{"compound": "PbSi3Te4", "space_group": "#160", "method": "HSE", "remark": "without spin-orbit coupling", "calculated electronic band gap [eV]": 0.48}
{"compound": "ZrSnO4", "space_group": "#13", "method": "HSE", "calculated electronic band gap [eV]": 5.30}
{"compound": "In4AsP3", "space_group": "Amm2", "method": "HSE", "calculated electronic band gap [eV]": 1.11}
{"compound": "GdBiTe", "space_group": "P4/nmm", "method": "HSE", "calculated electronic band gap [eV]": 0.00}
{"compound": "ZrTiInN", "space_group": "P-3m1", "method": "HSE", "calculated electronic band gap [eV]": 0.00}
{"compound": "CuFeO3", "space_group": "Cmmm", "method": "r2SCAN+U", "calculated electronic band gap [eV]": 0.00}
{"compound": "BaSn2O5", "space_group": "#55", "method": "HSE", "calculated electronic band gap [eV]": 3.18}
{"compound": "LiLuTeS", "space_group": "#160", "method": "HSE", "calculated electronic band gap [eV]": 1.69}
{"compound": "Mg2GaPN4", "space_group": "#31", "method": "HSE", "calculated electronic band gap [eV]": 4.07}
{"compound": "alpha-Y2Si2O7", "method": "HSE", "calculated electronic band gap [eV]": 6.48}
{"compound": "BaZrTeO6", "space_group": "P-31c", "method": "HSE", "calculated electronic band gap [eV]": 4.66}
{"compound": "Mg2Ni3P", "space_group": "#166", "method": "r²SCAN", "calculated electronic band gap [eV]": 0.00}
{"compound": "MgGa2Te4", "space_group": "#82", "method": "HSEsol", "calculated electronic band gap [eV]": 2.13}
{"compound": "Ba3Mo2O9", "space_group": "#167", "method": "DD-r2SCANH with spin-orbit coupling", "calculated electronic band gap [eV]": 5.17}
{"compound": "AgHg2GaS4", "space_group": "I-42m", "method": "DD-r2SCANH with spin-orbit coupling", "calculated electronic band gap [eV]": 1.29}
{"compound": "BaSm2O4", "space_group": "#62", "method": "DD-r2SCANH", "remark": "4f levels left out", "calculated electronic band gap [eV]": 5.62}
{"compound": "CaVP2O7", "space_group": "#2", "method": "r2SCAN+U", "calculated electronic band gap [eV]": 3.31}
{"compound": "Cd2Zn2SeS3", "space_group": "#5", "method": "r2SCAN+rVV10", "calculated electronic band gap [eV]": 1.77}
{"compound": "Sn3Se4", "space_group": "Pbam", "method": "HSE", "calculated electronic band gap [eV]": 0.08}
{"compound": "NaLaSiO4", "space_group": "Pnma", "method": "r²SCAN", "calculated electronic band gap [eV]": 5.05}
{"compound": "ordered Ga0.25Al0.75N", "space_group": "#8", "measured": "Ga0.25Al0.75N (alloy, wurtzite, P63mc): band gap = 5.25 eV (film, 300 K, deep-UV photoluminescence)", "method": "an optimally tuned hybrid with spin-orbit coupling", "calculated electronic band gap [eV]": 5.70}
{"compound": "Gd3AsS2", "space_group": "#164", "method": "HSE", "calculated electronic band gap [eV]": 0.00}
{"compound": "BaTe3", "space_group": "P-421m", "method": "HSE", "calculated electronic band gap [eV]": 1.50}
{"compound": "Ag3AsSe4", "space_group": "Pmn21", "method": "an optimally tuned hybrid with spin-orbit coupling", "calculated electronic band gap [eV]": 1.02}
{"compound": "CdGaSbS", "space_group": "#160", "method": "HSE", "calculated electronic band gap [eV]": 0.87}
{"compound": "chromatite (CaCrO4)", "method": "HSE06+D3", "calculated electronic band gap [eV]": 3.82}
{"compound": "langasite-type Sr3Ga3NbSi2O14", "method": "G0W0 with spin-orbit coupling", "calculated electronic band gap [eV]": 6.22}
{"compound": "NaCl-type ThC", "measured": "band gap = 0 eV (a metal, no gap)", "method": "r²SCAN", "calculated electronic band gap [eV]": 0.00}
{"compound": "LiYTe2", "space_group": "#166", "method": "HSE", "calculated electronic band gap [eV]": 1.67}
{"compound": "LiRhS2", "space_group": "R-3m", "method": "HSE", "calculated electronic band gap [eV]": 2.01}
{"compound": "K2AlHF4", "space_group": "#123", "method": "HSE", "calculated electronic band gap [eV]": 7.18}
{"compound": "BiInTeO6", "space_group": "#163", "method": "r²SCAN", "calculated electronic band gap [eV]": 2.63}